{"compound": "ferberite (FeWO4)", "space_group": "P2/c", "system": "-1.6% uniaxial strain along [001]", "lab value": "FeWO4 (P2/c): ordered moment = 4.75 μB (for Fe, at 30 K, by neutron diffraction, on a powder)", "method": "DFT (PBE)", "DOS near EF (about ±0.4 eV) [states/eV per atom]": 0.446, "near-EF spin polarization [%]": -99.88, "highest spin magnetic moment among all atomic sites [Bohr magnetons]": 3.567, "E_strained − E_unstrained [meV/atom]": 1.958, "uniaxial normal stress (compression negative) [GPa]": -3.307}
{"compound": "CoAg2Al3", "space_group": "P3m1", "system": "spin-unpolarized", "method": "DFT (PBEsol)", "DOS near EF (about ±0.4 eV) [states/eV per atom]": 0.595, "relative energy (reference: run with ferromagnetic initial moments) [meV per Co atom]": 29.13}
{"compound": "CrTiCO", "space_group": "Cm", "system": "in the CrTiCN lattice", "method": "PW91", "DOS near EF (about ±0.4 eV) [states/eV per atom]": 0.555, "highest spin magnetic moment among all atomic sites [Bohr magnetons]": 1.627}
{"compound": "WCu5", "space_group": "P6_322", "system": "under an applied pressure of 12 GPa", "method": "WC", "DOS near EF (about ±0.4 eV) [states/eV per atom]": 0.614}
{"compound": "PdAu4Cu3Sn4", "space_group": "C2/m", "system": "ε_[010] = +0.8%, uniaxial", "method": "DFT (PBE)", "DOS near EF (about ±0.4 eV) [states/eV per atom]": 0.351, "E_strained − E_unstrained [meV/atom]": 0.373, "uniaxial normal stress (compression negative) [GPa]": 0.803}
{"compound": "WVC2", "space_group": "P3m1", "method": "DFT (PBEsol)", "DOS near EF (about ±0.4 eV) [states/eV per atom]": 0.544}
{"compound": "Si5C7", "space_group": "Cm", "system": "ε_biax = -1% in the (010) plane", "method": "DFT (r2SCAN)", "DOS near EF (about ±0.4 eV) [states/eV per atom]": 0.083, "E_strained − E_unstrained [meV/atom]": 2.958, "average in-plane stress (σxx + σyy)/2 (tensile > 0) [GPa]": -4.665}
{"compound": "CrVO4-type PVO4", "space_group": "Cmcm", "system": "ferromagnetic order", "lab value": "PVO4 (Cmcm): ordered moment = 0.8 μB (for V, at 2 K, by neutron diffraction, on a powder)", "method": "DFT-LDA", "DOS near EF (about ±0.4 eV) [states/eV per atom]": 0.489, "near-EF spin polarization [%]": 99.42, "highest spin magnetic moment among all atomic sites [Bohr magnetons]": 1.804}